Computed values

Compound & Space group & System & Functional & Remark & Result & observed \\
\hline
rhombohedral KNbO3 & R3m & - & PBEsol & without LO-TO splitting & top optical phonon 568 cm-1 & highest zone-centre phonon = 600 cm⁻¹ (A1(TO) frequency) \\
NiTa$_3$ & Pm$\bar{3}$n, cubic & in the Ta$_3$Pd lattice & PBEsol & - & lowest optical phonon at the zone centre (negative if imaginary) 82.18 cm⁻¹ & - \\
CoCa$_3$C$_4$ & C2/m, monoclinic & (100) plane strained biaxially by +1%, remaining dimensions unchanged & r²SCAN & - & calculated band gap 0.00 eV & - \\
orthorhombic cadmium diphosphide & - & - & PET-OMAD-S (machine-learned potential) & - & volume 22.8 Å³/atom & volume = 23.07 Å³/atom (diffraction) \\